First-principles data

[DFT-r2SCAN] KAg2AsO4 (I-42m, tetragonal): calculated smallest direct gap = 1.535 eV
[DFT (LDA)] CdGa4As4S (R3m), (11-20) surface, 6.0 Å film: calculated smallest direct gap = 0.690 eV
[DFT-HSE06] ordered In0.5Ga0.5Sb(11-20) surface (P3m1, trigonal), thickness t = 8.9 Å: calculated smallest direct gap = 1.745 eV [measured: bulk In0.5Ga0.5Sb (alloy, F-43m): band gap 0.34 eV]
[DFT-HSE06] stishovite (SiO2) (P42/mnm), (110) surface, 6.0 Å film: calculated smallest direct gap = 5.813 eV [measured: bulk SiO2 (P42/mnm): optical gap 8.75 eV (single crystal, 290 K, optical absorption threshold)]